When HgTiAs2O8 [C2/m] is calculated with r2SCAN+rVV10, the hole mass in the heaviest direction is 3.86 mₑ, the holes' distance to the next band at their edge is 0.82 eV, the electrons' least distance to the next band, among the states near their edge is 0.39 eV and the holes' least distance to the next band, among the states near their edge is 0.25 eV.
As measured, LaOBr (P4/nmm) has an optical gap of 5.35 eV (powder, diffuse reflectance edge). We ran hybrid DFT (HSE06) on lanthanum oxybromide (LaOBr) [P4/nmm] and found that its calculated band gap is 5.18 eV.
We ran HSE06, with the vacuum from r2SCAN+rVV10 on ZnSr2N2(110) surface [I4/mmm] and found that its ionisation energy by HSE06 is 3.60 eV and its electron affinity by HSE06 is 1.91 eV.
When AlYGe [Cmcm] is calculated with DFT (r2SCAN), the energy of formation is -0.73 eV/atom.